formula; symmetry; case; lab value; theory; remark; result
Y2Sc2In3N7; R3m, #160; neutral scandium on the yttrium site (site 1 of 2), 42-atom cell; -; r2SCAN; -; "calculated largest gap near E_F 1.518 eV; calculated electronic gap between occupied and empty levels 1.518 eV"
Ba4GeBr4; C2/m, #12; neutral barium vacancy defect (next to 4 Br and 2 Ge), 27-atom cell; -; PBE0-1/3; doubtful; "calculated largest gap near E_F 1.643 eV; calculated electronic gap between occupied and empty levels 1.643 eV"
Al7PAs6; Cm, #8; silicon substituting for arsenic (site 6 of 6), 1 in 18; -; HSE06; -; "calculated largest gap near E_F 1.722 eV; calculated electronic gap between occupied and empty levels 0.000 eV"
TiSi3O8; C2, #5; neutral oxygen vacancy defect (site 1 of 4), 24-atom cell; -; r2SCAN; -; "calculated largest gap near E_F 4.523 eV; calculated electronic gap between occupied and empty levels 4.523 eV"
rhombohedral BiFeO3; R3c, #161; -; ordered moment = 4.11 μB (rhombohedrally distorted perovskite, single crystal, for Fe); HSE06; -; "calculated largest gap near E_F 3.465 eV; calculated electronic gap between occupied and empty levels 3.465 eV; largest local magnetic moment (spin contribution) 4.066 μ_B"
ReOCl4; I4; N substituting for O, 1 in 5; -; HSE06; doubtful; calculated largest gap near E_F 1.018 eV
AgCu2PS4; Pmn2_1, #31; tellurium substituting for copper, 1 in 8; -; PBEsol; doubtful: the moment doesn't fit the electron count, so bands are partly filled on this k-mesh; "calculated largest gap near E_F 0.936 eV; calculated electronic gap between occupied and empty levels 0.000 eV"
BaCa2MgSi2O8; P-3; -; -; r2SCAN; -; "calculated largest gap near E_F 6.014 eV; calculated electronic gap between occupied and empty levels 6.014 eV"
LiAgCl2; I-42d, #122; -; -; r2SCAN50; -; "calculated largest gap near E_F 7.162 eV; calculated electronic gap between occupied and empty levels 7.162 eV"
SiO2; C2/c, #15; vanadium substituting for silicon (site 1 of 2), 16.7% V; undoped SiO2 (amorphous, fused silica): band gap = 9.0 eV (298 K); r2SCAN; doubtful; calculated largest gap near E_F 2.861 eV
Si5C3; I-42m, #121; -; -; HSE06; -; "calculated largest gap near E_F 0.940 eV; calculated electronic gap between occupied and empty levels 0.940 eV"
CaAlSiO4F; C2/c, #15; bismuth substituting for silicon, 1 in 4; -; MVS; -; "calculated largest gap near E_F 2.637 eV; calculated electronic gap between occupied and empty levels 0.701 eV"
zincblende AlN; -; molybdenum substituting for aluminum, 1 in 16; undoped AlN (zincblende, F-43m): band gap = 5.34 eV; r2SCAN; -; "calculated largest gap near E_F 2.263 eV; calculated electronic gap between occupied and empty levels 0.000 eV"
rhombohedral LaGaO3; -; strontium substituting for lanthanum, 1 in 8; undoped LaGaO3 (Pnma): band gap = 4.4 eV; HSE06; -; "calculated largest gap near E_F 5.273 eV; calculated electronic gap between occupied and empty levels 0.000 eV; largest local magnetic moment (spin contribution) 0.063 μ_B"
Ga3PAs2; C222_1, #20; neutral phosphorus on the arsenic site (site 2 of 2), 24-atom cell; -; HISS; -; "calculated largest gap near E_F 2.245 eV; calculated electronic gap between occupied and empty levels 2.245 eV"
ZrMoSe4; -; bismuth substituting for selenium (next to 2 Mo and 1 Zr) in a sheet, 1 in 24; -; HSE06; doubtful: a missing or small moment may come from starting with too little spin, or none; "calculated largest gap near E_F 0.295 eV; calculated electronic gap between occupied and empty levels 0.000 eV"
RbZn4As3; P4/mmm, #123; antimony substituting for arsenic (8-fold site), 1 in 12; undoped RbZn4As3 (P4/mmm): band gap = 0.58 eV (polycrystal, Arrhenius fit of intrinsic resistivity above 595 K); HSE03; -; "calculated largest gap near E_F 0.455 eV; calculated electronic gap between occupied and empty levels 0.455 eV"
Mg6Cd9Bi2Se13; P1; close pair; -; HSE06; -; "calculated largest gap near E_F 1.194 eV; calculated electronic gap between occupied and empty levels 1.194 eV"
Pb2HgS2I2; C2/m, #12; neutral lead vacancy defect, 35-atom cell; -; HSEsol; -; "calculated largest gap near E_F 2.241 eV; calculated electronic gap between occupied and empty levels 0.000 eV; net magnetic moment of the simulation cell (spin only) 2 μ_B; largest local magnetic moment (spin contribution) 0.418 μ_B"
Cd3Zn4Se7; R3, #146; -; -; HSE06; -; "calculated largest gap near E_F 1.891 eV; calculated electronic gap between occupied and empty levels 1.891 eV"
Sr3Ga2As4; C2/c, #15; -; -; HSE06; -; "calculated largest gap near E_F 1.354 eV; calculated electronic gap between occupied and empty levels 1.354 eV"
Y3Sc3In2N8; P2/m; -; -; DD-r2SCANH; -; "calculated largest gap near E_F 1.924 eV; calculated electronic gap between occupied and empty levels 1.924 eV"
ScInAl2N4; P3m1; -; -; mBEEF; -; "calculated largest gap near E_F 1.582 eV; calculated electronic gap between occupied and empty levels 1.582 eV"
In5Al3P2As6; Cm, #8; -; -; r2SCAN; -; "calculated largest gap near E_F 0.991 eV; calculated electronic gap between occupied and empty levels 0.991 eV"
Mg2Zn6Sn4SO15; Cm; -; -; r2SCAN; -; "calculated largest gap near E_F 1.777 eV; calculated electronic gap between occupied and empty levels 1.777 eV"
MgSe; P4_2/mnm, #136; phosphorus substituting for selenium, 1 in 16; undoped MgSe (zincblende, F-43m): band gap = 4.0 eV; PBEsol; -; "calculated largest gap near E_F 1.833 eV; calculated electronic gap between occupied and empty levels 0.357 eV"
In6GaP4As3; Cm, #8; -; -; r2SCAN; -; "calculated largest gap near E_F 0.443 eV; calculated electronic gap between occupied and empty levels 0.443 eV"
Rb2As3; Fmmm; -; -; r2SCAN; -; "calculated largest gap near E_F 0.652 eV; calculated electronic gap between occupied and empty levels 0.652 eV"
ZrTi2Sn2S10; P3m1, #156; neutral oxygen interstitial, 45-atom cell; -; HSEsol+SOC; -; "calculated largest gap near E_F 0.903 eV; calculated electronic gap between occupied and empty levels 0.903 eV"
FrRbSb3; Fmmm, #69; neutral rubidium vacancy defect, 30-atom cell; -; r2SCAN; -; "calculated largest gap near E_F 0.398 eV; calculated electronic gap between occupied and empty levels 0.000 eV"
Ag2CO3; P21/m; -; band gap = 2.5 eV (monoclinic); HSE06; doubtful: it relaxed to a cell whose proportions differ from the given one's by over 8%; "calculated largest gap near E_F 2.050 eV; calculated electronic gap between occupied and empty levels 2.050 eV"
β-NaFeO2-type MgSiN2; -; cobalt substituting for magnesium, 1 in 8; undoped MgSiN2 (Pna21): band gap = 5.6 eV (X-ray emission and absorption); HSE06; -; "calculated largest gap near E_F 4.302 eV; calculated electronic gap between occupied and empty levels 4.302 eV; net magnetic moment of the simulation cell (spin only) 3 μ_B; largest local magnetic moment (spin contribution) 2.558 μ_B"